Computed values

Cu2 Ti1 (space group Cmcm); vdW-DF3-opt1; DOS within ~0.2 eV of EF: 0.566 states/eV per atom
S1 Se1 Sn2 Te2 (space group P1); r2SCAN meta-GGA (remark: doubtful: it includes the strain energy of another functional's geometry); E − E(C2 order, 100% unlike pairs): 1.323 meV per atom
La1 Sc2 Si4 (space group Immm); DFT (PBEsol); DOS within ~0.2 eV of EF: 0.436 states/eV per atom
C10H12N2Te4 (space group P-1); rVV10; volume: 14.0 Å³/atom
Lu3 O8 (space group P-62m); HSE06 hybrid DFT; DOS within ~0.4 eV of EF: 0.415 states/eV per atom
Ta2SnO6 (space group C2/m); r2SCAN meta-GGA; volume: 14.5 Å³/atom [measured: Ta2SnO6 (Cc): volume = 12.85 Å³/atom (diffraction)]
Se5 Te3 V1 W3 (space group P3m1); HSE06 hybrid DFT; magnetization M: 0.14 μB per atom
Ga2 In5 N7 (space group R3m); GFN1-xTB (tight binding); G_Hill: 34.05 GPa; VRH Young's modulus: 89.74 GPa; elastic stiffness coefficient c11: 128.1 GPa; elastic stiffness coefficient c12: 58.15 GPa; elastic stiffness coefficient c13: 55.41 GPa; elastic stiffness coefficient c33: 144.9 GPa
Nb2W4C3N3 (space group P3m1); r2SCAN meta-GGA; elastic stiffness coefficient c33: 819.5 GPa; elastic stiffness coefficient c44: 210.3 GPa; Voigt-Reuss-Hill Poisson ratio ν_VRH: 0.241; aggregate compressional wave velocity VP: 7.145 km s⁻¹; transverse elastic wave velocity in the polycrystal: 4.172 km s⁻¹; elastic Debye temperature θD: 627.1 K
B3 V1 (space group R-3m); HSE06 hybrid DFT; calculated energy gap: 0.00 eV
CNH6F (space group R3m); HSE06+D3; calculated energy gap: 8.00 eV
C2 Ge1 Si1 Sn4 (space group Pm), at 4 GPa; TM; DOS within ~0.2 eV of EF: 0.230 states/eV per atom
La2SbSe (space group Fd-3m), +1.2% biaxial strain in the (001) plane; r2SCAN meta-GGA; mass density: 6.120 g/cm^3; mean nearest-neighbour distance: 3.136 Å; min. Se–1NN distance: 3.113 Å; maximum distance from Se to its first-shell neighbors: 3.171 Å; perpendicular strain ε⊥ along the (001) normal: -0.312 %
As1 Be1 Ca1 H1 (space group P3m1), on the lattice of CaBePH; HSE06 hybrid DFT; calculated energy gap: 1.87 eV
Co1 Hf1 In1 Ti1 (space group P4mm), +2% uniaxial strain along [110]; DFT (PBEsol); unit-cell edge length a: 3.008 Å; lattice constant c: 7.429 Å; mass density: 9.886 g/cm^3; mean nearest-neighbour distance: 2.670 Å; min. Co–1NN distance: 2.476 Å; maximum distance from Co to its first-shell neighbors: 3.008 Å
Pt1 Zn8 (space group I4/mmm), -1% biaxial strain in the (001) plane; r2SCAN meta-GGA (remark: doubtful); strain energy per atom: 1.330 meV per atom